Simulation summary

Q: What does GGA-PBE give for MgZn5O6 (Cm, no. 8) (+1.6% biaxial strain in the (001) plane)?
A: The electron band mass is 0.18 m_e.

Task: estimate the GGA-PBE result for CuO (P4_2/mmc, no. 131) (at 4 GPa).
Answer: cell length a 2.920 Å, length of lattice vector c 5.170 Å, mass density 5.992 g/cm3, ⟨dNN⟩ 1.950 Å, d_min(O–first shell) 1.950 Å and longest O bond length in the first coordination shell 1.950 Å
When CuO (tenorite, C2/c) at ambient pressure is measured, the density is 6450 kg/m³.

Task: estimate the PET-OMAD-S+D3(BJ) (machine-learned potential) result for ordered MgCl1.5Br0.5 (P-6m2, no. 187).
Answer: formation enthalpy -1.71 eV atom⁻¹

Q: What does PET-MAD-S 1.6+D3(BJ) (machine-learned potential) give for Bi2Sb2S3Te3 (Cm) (-1.5% uniaxial strain along [010])?
A: The ΔE vs. the undeformed cell is 1.084 meV per atom and the uniaxial stress (tension positive) is -0.798 GPa.

Q: What does GGA-PBE give for Ni (Im-3m) (remark: doubtful: the cell is unstable against strain in DFT)?
A: The C11 is 142.1 GPa, the C12 is 213.3 GPa and the C44 is 152.8 GPa.

Task: estimate the GGA-PBEsol result for ZrTaTi6Si8 (Pmm2).
Answer: volume per atom 14.7 Å³ per atom

Q: What does GGA-PBE give for Cs2S3 (Cmc2_1, no. 36) (+5.4% shear strain between [010] and [001])?
A: The mh* (harmonic average over directions) is 3.935 m_e, the ΔE vs. the undeformed cell is 1.996 meV per atom and the shear stress σs is 0.321 GPa.

Q: What does r²SCAN give for NiPt (R-3m, no. 166) (remark: doubtful: it includes the strain energy of another functional's geometry)?
A: The formation enthalpy is -0.12 eV atom⁻¹.
Experimentally, NiPt (P4/mmm) has a formation enthalpy of -19 kJ/mol (298 K, calorimetry).

Q: What does PET-MAD-S 1.6 (machine-learned potential) give for PtPd3SiGe3 (Pm, no. 6) (-1% biaxial strain in the (001) plane)?
A: The volume per atom is 15.8 Å³ per atom.

Q: What does PBE+U give for NaFeAsO4 (R-3, no. 148)?
A: The cell length a is 5.103 Å and the length of lattice vector c is 26.98 Å.

Task: estimate the GGA-PBE result for Ga3Al3NAs5 (Pmm2, no. 25) (-1.6% biaxial strain in the (001) plane).
Answer: longest Ga bond length in the first coordination shell 2.445 Å and strain along the (001) plane normal 1.484 %

Q: What does HSE06@PBE give for 4H-SiC (-2.4% biaxial strain in the (0001) plane)?
A: The computed energy gap is 3.00 eV.
Experiment gives unstrained SiC (4H polytype, P63mc) a band gap of 3.26 eV.

Task: estimate the GGA-PBE result for Hf2S (P63/mmc) (-0.5% biaxial strain in the (11-20) plane).
Answer: cell length a 3.378 Å, length of lattice vector c 11.75 Å, mass density 11.07 g/cm3, ⟨dNN⟩ 2.624 Å, d_min(Hf–first shell) 2.624 Å and longest Hf bond length in the first coordination shell 2.628 Å
In the lab, unstrained Hf2S (P63/mmc) shows a = 3.377, c = 11.851 Å (powder, X-ray diffraction) and a density of 11 g/cm³ (x-ray).

Task: estimate the LDA result for GeYSbSe4 (I-4m2, no. 119).
Answer: mass density 5.655 g/cm3, ⟨dNN⟩ 2.796 Å, cell length a 5.619 Å, length of lattice vector c 11.15 Å and average distance from the Y site to its 6 nearest neighbors 2.803 Å

Q: What does LDA give for ordered In0.25Ga0.5Al0.25As (Pm, no. 6)?
A: The volume per atom is 23.5 Å³ per atom.

Q: What does GGA-PBE give for ordered MoSe0.75Te1.25 (Pm, no. 6) (remark: doubtful: it includes the strain energy of another functional's geometry)?
A: The formation enthalpy is -0.31 eV atom⁻¹.

Task: estimate the PBE0 result for LiCuClBr (R3m, no. 160).
Answer: computed energy gap 3.78 eV

Task: estimate the r²SCAN result for HfZrSi3 (Cc, no. 9) (-1.2% biaxial strain in the (001) plane).
Answer: electronic density of states near the Fermi level (within about 0.2 eV) 0.443 states/eV per atom, ΔE vs. the undeformed cell 2.380 meV per atom and average in-plane normal stress (+ tensile, − compressive) -2.038 GPa

Q: What does PBE+U give for Li3CrF6 (P-4n2)?
A: The max. atomic spin moment ms is 2.920 Bohr magnetons.

Task: estimate the vdW-DF2 result for GeSiO4 (Cmmm) (+1.6% biaxial strain in the (001) plane).
Answer: ΔE vs. the undeformed cell 4.537 meV per atom and average in-plane normal stress (+ tensile, − compressive) 4.424 GPa

Task: estimate the vdW-DF result for BaPbZr2O6 (Pmm2, no. 25) (+1.5% uniaxial strain along [001]).
Answer: volume per atom 15.7 Å³ per atom

Q: What does SCAN give for H3AlO3 (P2_12_12_1, no. 19) (-1% biaxial strain in the (001) plane)?
A: The computed energy gap is 6.50 eV.

Task: estimate the PET-MAD-S 1.6 (machine-learned potential) result for Zn4SO7 (F-43m, no. 216) (remark: without LO-TO splitting).
Answer: highest optical phonon frequency at Γ 706 cm⁻¹

Q: What does GGA-PBE give for T′-Nd2CuO4 (-1% biaxial strain in the (001) plane)?
A: The computed energy gap is 0.00 eV.